Computed values

rhombohedral CrSiTe3 (R-3)
functional: HISS
total magnetic moment per atom: 0.6 Bohr magnetons per atom
measured: saturation moment per atom = 0.56 μB (single crystal, 2 K, vibrating sample magnetometry)

KSrSb (P4/nmm)
functional: MVS
median photon energy hν for optical transitions: 4.079 eV

cubic TiP (Fm-3m)
functional: r2SCAN
density ρ: 4.234 g/cm3
average nearest-neighbour interatomic distance: 2.491 angstrom
lattice parameter along the a axis: 4.983 angstrom
⟨d⟩ from the Ti site to its 6 NNs: 2.491 angstrom
measured: TiP (hexagonal, P63/mmc): density = 4.27 g/cm³ (theoretical density)

orthorhombic MoWAl (Cmcm)
functional: PET-OMat-S (machine-learned potential)
Hill shear modulus: 82.97 GPa
Young's modulus (Voigt–Reuss–Hill average): 218.5 GPa
polycrystalline Poisson's ratio ν (Hill average): 0.317
aggregate compressional wave velocity VP: 5.342 km s⁻¹
polycrystalline shear wave velocity: 2.768 km s⁻¹
Debye temperature derived from elastic moduli: 368.5 K